TM run on In4NAs3 [P3m1], at 3 GPa finished: atomic volume = 24 Å3/atom
r²SCAN run on Cu2ZnICl3 [Cm] finished: atomic volume = 24 Å3/atom
MACE-MPA-0 (machine-learned potential) run on Mg2Sb2O7 [C2/m] finished: atomic volume = 14 Å3/atom
AM05 run on TiCoGe2Si2 [R3m] finished: atomic volume = 15 Å3/atom
CHGNet 0.3.0 (machine-learned potential) run on SrCo2O3 [Cmmm] (remark: doubtful: it relaxed to a cell whose proportions differ from the given one's by over 8%) finished: atomic volume = 14 Å3/atom
r²SCAN run on BaPt2Cd2 [I4/mmm], at 3 GPa finished: atomic volume = 23 Å3/atom
SCAN0 run on YSH [P6_3/mmc] finished: atomic volume = 15 Å3/atom
non-SCC DFTB (tight binding) run on alpha-quartz SiO2 finished: atomic volume = 12 Å3/atom [experimental value: volume 12.54 Å³/atom (diffraction)]
r2SCAN+D3(BJ) run on titanite-type CaGe2O5 [C2/c] finished: atomic volume = 11 Å3/atom [experimental value: CaGe2O5 (P1): volume 11.28 Å³/atom (diffraction)]
MACE-MPA-0 (machine-learned potential) run on Y4Si3GeO14 [Pm] finished: atomic volume = 14 Å3/atom
HSE run on Ba2Al [I4/mmm] finished: atomic volume = 46 Å3/atom
PET-MAD-S 1.6 (machine-learned potential) run on TiRh2Al [P4/mmm] (remark: doubtful: it relaxed to a cell whose proportions differ from the given one's by over 8%) finished: atomic volume = 14 Å3/atom
r²SCAN run on Cd5ZnSSe5 [R3], -0.5% biaxial strain in the (0001) plane finished: atomic volume = 27 Å3/atom
MACE-MPA-0 (machine-learned potential) run on LaFe2C2 [I4/mmm] finished: atomic volume = 12 Å3/atom
r²SCAN run on BaCrF6 [R-3m], at 8 GPa finished: atomic volume = 13 Å3/atom [experimental value: BaCrF6 (R-3m) at ambient pressure: volume 13.83 Å³/atom (diffraction)]
EAM (force field) run on ω-Fe [P6/mmm] finished: atomic volume = 12 Å3/atom [experimental value: Fe (Im-3m): volume 11.77 Å³/atom (300 K, diffraction)]
DFT-LDA run on HfFeIrTl [F-43m] finished: atomic volume = 16 Å3/atom
HSE run on MoGeO2 [R-3m], -1% uniaxial strain along [11-20] finished: atomic volume = 12 Å3/atom
r²SCAN run on La2AsN [P4/mmm] finished: atomic volume = 25 Å3/atom
r²SCAN run on SrZrO3 [R-3] finished: atomic volume = 15 Å3/atom [experimental value: SrZrO3 (Pnma): volume 13.79 Å³/atom (diffraction)]
HSE12s run on Cd5AuAg2 [Immm] finished: atomic volume = 20 Å3/atom
MACE-MPA-0+D3(BJ) (machine-learned potential) run on As2OS2 [Cmc21] finished: atomic volume = 19 Å3/atom
PET-OMat-S (machine-learned potential) run on Pt2GaSi [P4/mmm] finished: atomic volume = 15 Å3/atom
HSE run on Cd4SnTe5 [Immm] finished: atomic volume = 29 Å3/atom